Computed values

## Cu<sub>3</sub>Pt [C2/m]
r²SCAN results
cell volume per atom: 13 Å³/atom

## Hg<sub>3</sub>Tl<sub>2</sub>Te<sub>4</sub> [C2/c]
r²SCANh results
cell volume per atom: 34 Å³/atom
lab value: volume 31.42 Å³/atom (293 K, diffraction)

## Pd13Sn2 [P-1]
r²SCAN results
cell volume per atom: 15 Å³/atom

## (10-1)-oriented K<sub>3</sub>NdP<sub>2</sub>O<sub>8</sub> surface [P2<sub>1</sub>/m]
r²SCAN results
surface energy: 0.4 J/m²

## Zr<sub>4</sub>SiN<sub>2</sub> [Cmcm]
GGA-PBEsol results
E<sub>f</sub>: -1.4 eV/atom

## MgLi<sub>6</sub> [R-3]
r²SCAN+rVV10 results
E<sub>f</sub>: 0.0 eV/atom

## CdAu2SnSe4 [I-42m]
r²SCAN+rVV10 results
E<sub>f</sub>: -0.2 eV/atom

## NiAs-type ScTe [P6<sub>3</sub>/mmc]
the RPA on the volume (on r²SCAN's orbitals) results
RPA equilibrium volume: 25.39 Å³/atom

## Pb<sub>2</sub>Zn(BO<sub>3</sub>)<sub>2</sub> [C2/m, monoclinic]
r²SCAN results
cell volume per atom: 12 Å³/atom

## GaNi<sub>7</sub>Si<sub>16</sub> [Fm-3m]
r²SCAN results
E<sub>f</sub>: -0.2 eV/atom

## CdTl<sub>2</sub>Te<sub>2</sub> [P2<sub>1</sub>/c]
r²SCAN+rVV10 results
magnetic moment: 0.0 μB per atom

## HfScN<sub>2</sub> [C2/m]
r²SCAN results
D<sub>calc</sub>: 9.13 g cm⁻³
E<sub>compound</sub> − E<sub>competing</sub> phases: -6 meV atom⁻¹
E<sub>coh</sub>: 7.11 eV/atom
density of states at the Fermi level: 0.21 per eV per atom

## ZnSc<sub>4</sub>S<sub>2</sub> [Cmcm], face: (0 0 1)
r²SCAN results
area fraction of {001} facets in the Wulff shape: 4 %

## γ-In<sub>2</sub>Se<sub>3</sub>
r²SCAN+rVV10 results
E<sub>f</sub>: -0.7 eV/atom
lab value: In2Se3 (phase not stated): formation enthalpy -82 kcal/mol, or -0.711 eV/atom (298 K)

## HgLa<sub>2</sub>Sb<sub>4</sub> [P-4m2]
r²SCAN+rVV10 results
magnetic moment: 0.0 μB per atom

## NiSc7Br12 [R-3]
r²SCAN+rVV10 results
remark: the magnetic order is undecided
magnetic moment: 0.1 μB per atom

## Pb<sub>2</sub>K<sub>2</sub>Te<sub>3</sub> [I2<sub>1</sub>3]
r²SCAN+rVV10 results
cell volume per atom: 35 Å³/atom

## BeMgSe<sub>2</sub> [Pna2<sub>1</sub>]
r²SCAN results
bulk modulus B: 62 GPa

## Ru<sub>3</sub>Mo [P-6m2]
r²SCAN results
rigidity modulus: 151 GPa
Young modulus: 391 GPa

## CoNiCa<sub>2</sub>Si<sub>4</sub>O<sub>12</sub> [C2]
r²SCAN+U results
bulk modulus B: 122 GPa

## (011)-oriented AlIrSc surface [Pnma]
r²SCAN results
work function: 2.9 eV

## SnZnCu<sub>2</sub>Se<sub>2</sub>S<sub>2</sub> [C2]
HSE results
theoretical energy band gap: 0.9 eV

## Nb<sub>3</sub>SeS<sub>3</sub> [P6<sub>3</sub>/m]
r²SCAN results
rigidity modulus: 49 GPa
Young modulus: 124 GPa

## (100)-oriented orthorhombic Mo<sub>3</sub>Sc<sub>2</sub>O<sub>12</sub> surface
the study of adsorption in HSE06+D4 (starting from r²SCAN's structures) results
HSE06-D4 adsorption energy of OH: 2.26 eV